* GdIn₂ (P6/mmm, No. 191): SCAN+rVV10 density of states within about 0.2 eV of the Fermi level 0.458 states/eV per atom, mean Fermi velocity 6.134 10⁵ m/s, spin polarisation near the Fermi level -40.71 %, largest spin moment on one atom 7.002 μB
* LaSH (P-6m2), at 6 GPa: HSE06 volume 17 Å³ per atom
* AlIrTaTc (P4/nmm, No. 129): PBEsol volume 15 Å³ per atom
* Ag₂Cu₃Rh₄ (Imm2, No. 44): r²SCAN theoretical band gap 0.0 eV
* CaS₄Sr (C2/m, No. 12): MACE-MPA-0 (machine-learned potential) energy of formation -1.3 eV per atom
* C₃H₇PO₂ (P-1, No. 2), at 3 GPa: HSE06+D3 mean electron mass 3.94 electron masses
* Mn2SeTe (P3m1): HSE06 (remark: not the ground state) volume 30 Å³ per atom
* Cu3Au-type Pt₃Ti: rMS-RPBEl volume 15 Å³ per atom [experiment: volume 14.80 Å³/atom (diffraction)]
* O₂PdTl₂ (Immm, No. 71): MACE-MPA-0 (machine-learned potential) lowest optical phonon at the zone centre (negative if imaginary) -62.50 cm⁻¹
* lanthanum cuprate (Cmce, No. 64), under biaxial strain of +2% in the (001) plane, other dimensions fixed: r²SCAN density of states within about 0.4 eV of the Fermi level 0.143 states/eV per atom, energy relative to the unstrained cell 10.22 meV/atom, mean in-plane stress, positive in tension 6.085 GPa
* Fe6GaGe (P4/mmm), +1.5% biaxial strain in the (001) plane: SevenNet-0 (machine-learned potential) volume 12 Å³ per atom
* AsCa₂Pd₃ (R-3m, No. 166): PET-OMat-S (machine-learned potential) lowest optical phonon at the zone centre (negative if imaginary) 70.78 cm⁻¹
* CdPb₃S₄ (P4/mmm, No. 123), P4mm atomic arrangement: PBEsol energy relative to the P4/mmm order 0.013 meV/atom
* Mg₂O₅Zn₃ (Imm2, No. 44), -4.5% (001) biaxial strain: BLYP (remark: doubtful) hole mass (harmonic mean over directions) 0.875 m_e
* Ge₃Sc₂Se₂Te₄ (R3m, No. 160): OFR2 (remark: doubtful: it includes the strain energy of another functional's geometry) energy of formation -0.6 eV per atom
* Co3FePdNi3 (P4mm): PBEsol volume 11 Å³ per atom
* MoSe2 (P21/m), -3.6% biaxial strain in the (001) plane, other dimensions held: HSE06+D3(BJ) theoretical band gap 0.0 eV [experiment: unstrained MoSe2 (2H, P63/mmc): band gap 1.09 eV]
* HfN₈Ti₆Zr (Fmmm, No. 69): SevenNet-0 (machine-learned potential) volume 10 Å³ per atom
* AlCo₄Ru₃ (Cm, No. 8), at the lattice parameters of Co₄Cu₃Al: PBEsol reflectance at 589 nm 74.10 %, refractive index at 589 nm 3.032, extinction coefficient at 589 nm 5.529, refractive index at 193 nm 1.175, extinction coefficient at 193 nm 2.172
* BiMnO₄ (I4₁/amd, No. 141), spin-parallel state: PBEsol lattice constant a 7.217 Å, lattice constant c 6.382 Å, density 6.552 g/cm³, mean distance to the nearest neighbour 1.815 Å
* Fe6Mn5Ni (Immm): MACE-MPA-0 (machine-learned potential) (remark: without LO-TO splitting) top optical phonon 223 cm⁻¹
* Al₄CoFeO₈ (F-43m, No. 216): LDA+U (remark: not the ground state) density of states within about 0.4 eV of the Fermi level 0.211 states/eV per atom, spin polarisation near the Fermi level -100 %, largest spin moment on one atom 3.542 μB
* GeS₃Sn, isolated sheet, +3% in-plane biaxial strain: PBEsol electron affinity 4.0 eV
* H₆RhY (R-3m, No. 166): HSE06 lattice constant a 4.410 Å, lattice constant c 11.58 Å, density 5.054 g/cm³, mean distance to the nearest neighbour 1.728 Å, shortest distance from H to its first shell of neighbours 1.628 Å, longest distance from H to its first shell of neighbours 1.628 Å